{"compound": "Rb2Zn2O3", "space_group": "P21/c", "method": "r2SCAN, of the electrons alone, at long wavelengths", "birefringence": 0.021, "refractive index": 1.940}
{"compound": "monoclinic Al2Mg2BaN4", "space_group": "Cm", "method": "r2SCANh, of the electrons alone, at long wavelengths", "birefringence": 0.064, "refractive index": 2.226}
{"compound": "tetragonal Ba3SiO5 (tribarium silicate)", "space_group": "I4/mcm", "method": "HSE06, of the electrons alone, at long wavelengths", "birefringence": 0.007, "refractive index": 1.848}
{"compound": "orthorhombic NaO3 (sodium ozonide)", "space_group": "Imm2", "method": "HSE06, on the structure from r2SCAN, of the electrons alone, at long wavelengths", "birefringence": 0.416, "refractive index": 1.522}
{"compound": "trigonal Lu2O2S (lutetium oxysulfide)", "space_group": "P-3m1", "method": "r2SCAN, of the electrons alone, at long wavelengths", "birefringence": 0.017, "refractive index": 2.210}
{"compound": "GeSiSe3", "space_group": "C2/m", "method": "r2SCAN, of the electrons alone, at long wavelengths", "birefringence": 0.362, "refractive index": 2.683}
{"compound": "CaGe4O9", "space_group": "C2", "method": "r2SCAN, of the electrons alone, at long wavelengths", "birefringence": 0.033, "refractive index": 1.815}
{"compound": "Sc2Ti2O7", "space_group": "C2/m", "method": "PBE0, of the electrons alone, at long wavelengths", "birefringence": 0.089, "refractive index": 1.980}
{"compound": "N-phase sodium niobate", "method": "r2SCANh, of the electrons alone, at long wavelengths", "birefringence": 0.082, "refractive index": 2.115}
{"compound": "tetragonal Ga4GeSb2Te", "space_group": "I-42m", "method": "r2SCAN, of the electrons alone, at long wavelengths", "birefringence": 0.026, "refractive index": 3.852}
{"compound": "orthorhombic Bi2Ba5O2", "space_group": "Ima2", "method": "r2SCAN, of the electrons alone, at long wavelengths", "birefringence": 0.056, "refractive index": 2.738}
{"compound": "trigonal CuLuTe2", "space_group": "P3m1", "method": "r2SCANh, of the electrons alone, at long wavelengths", "birefringence": 0.091, "refractive index": 3.056}
{"compound": "cubic LiBC4N4 (lithium tetracyanoborate)", "space_group": "P-43m", "method": "r2SCAN, of the electrons alone, at long wavelengths", "birefringence": 0.000, "refractive index": 1.462}
{"compound": "Cu2ZnSiTe2Se2", "space_group": "C2", "method": "HSE06, of the electrons alone, at long wavelengths", "birefringence": 0.093, "refractive index": 2.837}
{"compound": "tetragonal SnTiO4", "space_group": "I41md", "method": "r2SCAN, of the electrons alone, at long wavelengths", "birefringence": 0.153, "refractive index": 2.316}
{"compound": "monoclinic SiSe2 (silicon diselenide)", "space_group": "P21/c", "method": "r2SCAN, of the electrons alone, at long wavelengths", "birefringence": 0.189, "refractive index": 2.235}
{"compound": "NaGdTi2O6", "space_group": "Pmn21", "method": "HSE06, on the structure from r2SCAN+U, of the electrons alone, at long wavelengths", "birefringence": 0.067, "refractive index": 2.255}
{"compound": "tetragonal Ti2CaBaO6", "space_group": "P4/mmm", "method": "r2SCANh, of the electrons alone, at long wavelengths", "birefringence": 0.006, "refractive index": 2.322}
{"compound": "trigonal CoBiTeO6", "space_group": "P-31c", "method": "r2SCAN+U, of the electrons alone, at long wavelengths", "birefringence": 0.072, "refractive index": 2.348}
{"compound": "CuAu-I ordered InGaAs2", "space_group": "P-4m2", "method": "HSEsol, of the electrons alone, at long wavelengths", "birefringence": 0.008, "refractive index": 3.394}
{"compound": "rock-salt barium oxide", "method": "r2SCAN0, of the electrons alone, at long wavelengths", "birefringence": 0.000, "refractive index": 1.876, "lab value": "refractive index = 1.98 (rock-salt, at 589 nm)"}
{"compound": "defect chalcopyrite cadmium gallium telluride", "method": "HSEsol, of the electrons alone, at long wavelengths", "birefringence": 0.023, "refractive index": 2.889, "lab value": "refractive index = 3 (spectroscopic ellipsometry)"}
{"compound": "monoclinic Mo3SrO10", "space_group": "P21/c", "method": "r2SCANh, of the electrons alone, at long wavelengths", "birefringence": 0.255, "refractive index": 2.055}
{"compound": "orthorhombic Al2InP3", "space_group": "Imm2", "method": "r2SCANh, of the electrons alone, at long wavelengths", "birefringence": 0.019, "refractive index": 2.771}